Computed values

| Formula | Space group | expt. | Functional | ΔE_f [eV atom⁻¹] |
|---|---|---|---|---|
| chromium(III) oxychloride | Pmmn, no. 59 | formation enthalpy = -139 kcal/mol | revPBE+D3 | -1.55 |
| zinc-blende indium phosphide | F-43m, no. 216 | formation enthalpy = -88.7 kJ/mol, or -0.46 eV/atom (298 K) | PET-MAD (a learned potential that was trained on r²SCAN), at its own relaxed structure and not DFT's | -0.37 |
| paraelectric rubidium dihydrogen phosphate | I-42d, no. 122 | formation enthalpy = -1562.9 kJ/mol (298 K) | r²SCAN0 | -1.98 |
| Heusler GaMnRu2 | - | - | LAK | -0.34 |
| Cs2Sb | Pnma | - | optB88-vdW | -0.55 |
| monoclinic CaSi2O5 | - | CaSi2O5 (P-1): formation enthalpy = -2483 kJ/mol, or -3.217 eV per atom (by high-temperature oxide melt calorimetry) | HSE06+D3 | -3.09 |
| spinel sodium tungstate | - | formation enthalpy = -1543.9 kJ/mol | rev-vdW-DF2 | -2.28 |
| Ru2USi2 | I4/mmm, no. 139 | - | revPBE | -0.68 |